DFT results

Ru₂NiCu(110) [P4/mmm], 9.0-Å-thick slab / r2SCAN+rVV10 / surface energy σ 2.99 J/m2
L12 Fe₃Ga(311), 6.5-Å-thick slab / HSE06 / electron work function 4.23 eV
GeCu₂O₄ [C2/c] / PBEsol+DMFT / maximum dynamically screened moment of a d shell in the paramagnetic state 0.857 μ_B / largest instantaneous d-shell magnetic moment 0.940 μ_B
Mo₂STe₂Se [Pm] / rev-vdW-DF2 / E_form -0.54 eV atom⁻¹
Mg₃Ni₂In₂ [R3̄m] / BEEF-vdW / D(E) averaged from about 0.2 eV below to about 0.2 eV above EF 0.327 states/eV per atom
ZrSe₂ (zirconium(IV) selenide) [P6₃mc], 2D sheet, 4-layer-thick film / HSE06+D3 / calculated energy gap 1.06 eV; vs experimental value: ZrSe2 (P-3m1): band gap = 1.1 eV (film, doped, 1 layer, 300 K, ARPES)
SrSnO₃ (strontium tin oxide) [Imma], point defect W_Sn, 1 out of 6 / B3LYP / calculated largest energy gap near the Fermi level 3.288 eV / calculated energy of the lowest unoccupied state relative to the highest occupied state 0.723 eV / total spin moment per cell 2 μ_B; vs experimental value: undoped SrSnO3 (Pnma): band gap = 3.93 eV
Rb2HgO2 [I4/mmm], (110) surface, 5.8 Å film / HSE06 / EA 1.14 eV